Computed values

With r²SCAN, we obtain for NbN (niobium mononitride) in #187 a ΔHf of -1.33 eV atom⁻¹. Experiment gives NbN (phase not stated) a formation enthalpy of -56.2 kcal/mol (298 K).
Calculations on CsCl-type RuSi in Pm-3m with rev-vdW-DF2 in VASP yield a ΔHf of -0.59 eV atom⁻¹. In experiments on RuSi (phase not stated), the formation enthalpy is -67 kJ/mol (298 K).
Calculations on HfBr3 in P63/mcm with optB88-vdW//rev-vdW-DF2 (remark: not checked against measurements; has imaginary modes; open d shells are described poorly without a U) yield a ΔHf (from solid Hf and Br₂ gas) of -1.62 eV atom⁻¹.
Calculations on RuZn3 in #139 with RPBE//rev-vdW-DF2 (remark: not checked against measurements) yield a ΔHf of -0.12 eV atom⁻¹.
Calculations on MoOCl4 (molybdenum(VI) tetrachloride oxide) in #2 with r²SCAN+rVV10//rev-vdW-DF2 (remark: not checked against measurements; has imaginary modes) yield a ΔHf (from solid Mo and O₂ gas and Cl₂ gas) of -1.31 eV atom⁻¹.
Calculations on VP2 (vanadium diphosphide) in #12 with RPBE//rev-vdW-DF2 (remark: not checked against measurements) yield a ΔHf (from solid V and black phosphorus) of -0.61 eV atom⁻¹.
Calculations on Ta3N5 in Cmcm with rev-vdW-DF2 (remark: not checked against measurements) yield a ΔHf of -1.16 eV atom⁻¹. Measurements on Ta3N5 (Cmcm) find a formation enthalpy of -849.8 kJ/mol (powder, high-temperature oxide melt drop solution calorimetry).
With rev-vdW-DF2, we obtain for Rh2Al5 in P63/mmc a ΔHf of -0.73 eV atom⁻¹.